Computed values

With PBE+D3, we obtain for Ti₂GeC MAX phase (space group P6₃/mmc, hexagonal) an atomic volume of 13 Å³ per atom.

As measured, CuSO4 (Pnma) has a volume of 11.30 Å³/atom (diffraction). Calculations on chalcocyanite (CuSO₄) with PBE yield an atomic volume of 12 Å³ per atom.

In the lab, Gd5Si3 (P63/mcm) shows a = 8.51 Å. Calculations on Gd₅Si₃ (space group P6₃/mcm, hexagonal) with vdW-DF-cx yield a lattice parameter a of 8.509 Å and a c of 6.297 Å.

Experimentally, Li2GeO3 (Cmc21) has an optical gap of 6.0 eV. Calculations on Li₂GeO₃ (space group Cmc2₁, orthorhombic) (single point on the r2SCAN geometry) with G0W0@r2SCAN yield a computed band gap of 7.1 eV.

Experimentally, YS (Fm-3m) has a shear modulus of 48.88 GPa (NaCl type, polycrystal), a Young's modulus of 125.5 GPa (single crystal, isotropic average of ultrasonic single-crystal elastic constants), a Poisson's ratio of 0.284 (single crystal, isotropic average of ultrasonic single-crystal elastic constants), a C11 of 250 GPa and a C12 of 20 GPa. Calculations on rock-salt YS (space group Fm-3m) with revTPSS yield an aggregate shear modulus of 46.3 GPa, an E (polycrystalline average) of 120 GPa, an aggregate Poisson's ratio of 0.296, a single-crystal elastic constant C11 of 250 GPa, a single-crystal elastic constant C12 of 22.5 GPa and a single-crystal elastic constant C13 of 22.5 GPa.

Calculations on B2 LuIr (space group Pm3̄m, cubic) with r²SCAN yield a net magnetic moment μ of 0.0 μB/atom.

With r2SCAN+rVV10, we obtain for AuSe (space group C2/m, monoclinic) an atomisation energy per atom of 3.35 eV per atom.

As measured, NiSO4·H2O (C2/c) has a = 6.829, b = 7.605, c = 7.463 Å (monoclinic kieserite type (alpha), single crystal, 293 K, C2/c setting, single-crystal XRD, on the paper's own axes). With PBE+D3, we obtain for dwornikite (NiSO₄·H₂O) (remark: D3 may have made this false) a lattice parameter a of 6.740 Å, a b lattice parameter of 7.727 Å, a c of 7.432 Å and a beta of 117.05 degrees.

With PBEsol, we obtain for Pd₂ZrGa (space group Fm3̄m, cubic) an enthalpy of formation of -0.8 eV per atom.

When KBaB5O9 (P21/c) is measured, the volume is 12.29 Å³/atom (296 K, diffraction). Calculations on KBaB5O9 (space group P21/c) with BLYP yield an atomic volume of 13 Å³ per atom.

Experiment gives NaBO2 (R-3c) a formation enthalpy of -975.7 kJ/mol (298 K). With revPBE+D3, we obtain for NaBO2 (space group R-3c) an enthalpy of formation of -2.2 eV per atom.

Experimentally, Cu2ZnSnSe4 (I-42m) has a = 5.681, c = 11.34 Å (stannite, 300 K). With revPBE+D3, we obtain for stannite Cu₂ZnSnSe₄ a lattice parameter a of 5.645 Å and a c of 11.315 Å.

Experimentally, WO3 (P21/c) has a = 7.297, b = 7.528, c = 7.68 Å (monoclinic, powder, P21/n setting, XRD Rietveld refinement, on the paper's own axes). Calculations on monoclinic WO3 (space group P21/c) with HSE06+D3 yield a lattice parameter a of 7.446 Å, a b lattice parameter of 7.395 Å, a c of 10.555 Å and a beta of 133.94 degrees.

In the lab, GaN (P63mc) shows a bulk modulus of 187 GPa (wurtzite, high-pressure X-ray diffraction). With r2SCAN, Reuss's bound at 300 K, we obtain for GaN a bulk modulus K of 191 GPa.

In experiments on Ta4AlC3 (P63/mmc), the volume is 12.64 Å³/atom (293 K, diffraction). With r2SCAN+D4, we obtain for Ta4AlC3 (space group P63/mmc) an atomic volume of 13 Å³ per atom.

Experimentally, PbO (P4/nmm) has a = 3.976, c = 5.023 Å (tetragonal). With HSE06, we obtain for PbO (space group P4/nmm, tetragonal) a lattice parameter a of 3.980 Å and a c of 5.628 Å.